DFT results

r2SCAN meta-GGA predicts that GaMgLa4 (Pm, monoclinic) has a shear modulus of 16.5 GPa, an elastic modulus of 42.9 GPa, a lateral contraction ratio ν of 0.30, a mass per unit volume of 5.93 g/cm3, a K of 34.6 GPa and a universal elastic anisotropy index of 0.67.

r2SCAN meta-GGA predicts that Li5SbO5 (C2/m, monoclinic) has an antimony electric field gradient (Vzz) of 16.3 ×10²¹ V/m², an EFG asymmetry parameter η at the Sb site of 0.10, a modulus of the antimony nuclear quadrupole coupling e²Qq/h of 214 MHz and a highest zero-field quadrupole resonance frequency of the Sb nuclei of 64.0 MHz.

r2SCAN meta-GGA gives Cu8TeS4 (Cm, monoclinic) a ρ × λ (worst axis) of 242 ×10⁻¹⁶ Ω m².

r2SCAN meta-GGA gives Ba2CaF8 (Cm) an electron effective mass mn* (density of states) of 15 m0, an electron effective density of states (Nc) at 300 K of 1.4e+21 per cm³, a spacing of the two lowest conduction bands in the spin channel of the CBM of 0.00 eV, a hole effective mass of 5.3 m0, a valence band DOS mass of 5.0 m0 and an effective density of states in the valence band at 300 K of 2.8e+20 per cm³.

r2SCAN+U shifted to the HSE06 gap gives K2MnSnF6 (R-3) an absorption threshold for vertical transitions at α = 1 μm⁻¹ of 4.46 eV, a calculated energy difference ΔE (absorption onset minus band gap) of 0.35 eV, an absorption threshold for vertical transitions at α = 10 μm⁻¹ of 4.68 eV, a 589 nm absorption coefficient due to k-conserving transitions of 0.00 per μm and a theoretical maximum power conversion efficiency of a 0.5 μm thick solar cell from direct absorption of 0.0 %.

r2SCAN+rVV10 gives RbOsCl2F6 (Pmmn) a Curie–Weiss temperature of -6.0 K.

HSE06 hybrid DFT gives TaFrB2O6 (Pmn21, orthorhombic) a calculated band gap of 4.96 eV.

HSE06 hybrid DFT gives RhCrCl6 (C2, monoclinic) a calculated band gap of 3.33 eV.

r2SCAN+rVV10 shifted to the HSE06 gap gives C16H14F3NO3 (P-1) an absorption threshold for vertical transitions at α = 1 μm⁻¹ of 4.70 eV, a calculated energy difference ΔE (absorption onset minus band gap) of 0.32 eV, an absorption threshold for vertical transitions at α = 10 μm⁻¹ of 4.81 eV, a 589 nm absorption coefficient due to k-conserving transitions of 0.00 per μm and a theoretical maximum power conversion efficiency of a 0.5 μm thick solar cell from direct absorption of 0.0 %.

r2SCAN meta-GGA gives FeCrB2 (Pmc21, orthorhombic) a per-atom electron population of the occupied Cr(3d) states of 5.2, a DOS-weighted average of E − EF over occupied Cr 3d states of -2.66 eV, a per-atom electron population of the occupied Fe(3d) states of 6.7, a DOS-weighted average of E − EF over occupied Fe 3d states of -3.05 eV, a per-atom electron population of the occupied B(2p) states of 2.6 and a DOS-weighted average of E − EF over occupied B 2p states of -5.36 eV.

HSE06 hybrid DFT gives Zn2LiNaH6 (C2/c, monoclinic) a calculated band gap of 4.20 eV.

r2SCAN+rVV10 shifted to the HSE06 gap predicts that TcBr4 (P2/c) has a n (λ = 589 nm, E at 25° to a) of 2.63, a nb(589 nm) of 2.80 and a principal refractive index at 589 nm (axis inclined 43° to c) of 2.80.

r2SCAN meta-GGA gives Ga3Ir4MnLa2 (P-4m2, tetragonal) a Fermi-level density of states of 0.36 per eV per atom.

r2SCAN meta-GGA gives Hf3InC2 (P63/mmc) a CIE 1976 lightness of 75, an a* (CIELAB colour) of -3, a CIELAB b* of 2 and a C*ab of 3.

r2SCAN meta-GGA gives V2Zn2O7 (P-1, triclinic) a bulk modulus B0 of 109 GPa. In the lab, V2Zn2O7 (C2/c) shows a bulk modulus of 58 GPa (powder, synchrotron XRD under pressure).

r2SCAN meta-GGA gives AlGaCu2Se4 (I-42m, tetragonal) a per-atom electron population of the occupied Se(4p) states of 4.7 and a centre of gravity of the occupied Se 4p states with respect to the top of the valence band of -3.99 eV.

r2SCAN meta-GGA gives Mn2Ba2P2N (C2/m, monoclinic) a partial DOS of Ba 5d states at EF per eV and Ba atom of 0.10, a partial DOS of Mn 3d states at EF per eV and Mn atom of 0.41, a partial DOS of P 3p states at EF per eV and P atom of 0.31 and a partial DOS of N 2p states at EF per eV and N atom of 0.19.

r2SCAN meta-GGA gives Y3C2Bi (P63/mmc) a bare plasma frequency ωpl of 3.99 eV, a r.m.s. Fermi speed of 4.32 ×10⁵ m/s, a bulk resistivity × electron mean free path of 21.6 ×10⁻¹⁶ Ω m², a minimum unscreened plasma frequency of 0.69 eV, a maximum plasma frequency of 4.86 eV and a best-axis ρλ of 15.1 ×10⁻¹⁶ Ω m².

r2SCAN meta-GGA predicts that Al6NiCo5 (Cmmm, orthorhombic) has a cell volume per atom of 11.5 Å³ per atom.

r2SCAN meta-GGA predicts that Y2GeS (R-3m, rhombohedral) has a bulk modulus B0 of 75 GPa.

r2SCAN meta-GGA predicts that PtRhNi2 (I4/mmm, tetragonal) has a Fermi-level density of states of 1.17 per eV per atom.

r2SCAN+rVV10 predicts that SbPO2Cl6 (P21/c, monoclinic) has a per-atom electron population of the occupied Sb(5s) states of 1.1, a centre of gravity of the occupied Sb 5s states with respect to the top of the valence band of -10.16 eV, a per-atom electron population of the occupied Sb(5p) states of 1.3, a centre of gravity of the occupied Sb 5p states with respect to the top of the valence band of -4.40 eV, a per-atom electron population of the occupied P(3p) states of 1.3 and a centre of gravity of the occupied P 3p states with respect to the top of the valence band of -5.61 eV.

r2SCAN+rVV10 predicts that AuK2Br7 (I4/mmm, tetragonal) has an energy separation between the two highest valence bands of 0.00 eV.

r2SCAN meta-GGA gives Ag6Zn2Al (C2/c) a zinc electric field gradient (Vzz) of 0.94 ×10²¹ V/m², an EFG asymmetry parameter η at the Zn site of 0.56, a modulus of the zinc nuclear quadrupole coupling e²Qq/h of 2.78 MHz, a highest zero-field quadrupole resonance frequency of the Zn nuclei of 0.791 MHz, an aluminum electric field gradient (Vzz) of 0.22 ×10²¹ V/m² and an EFG asymmetry parameter η at the Al site of 0.77.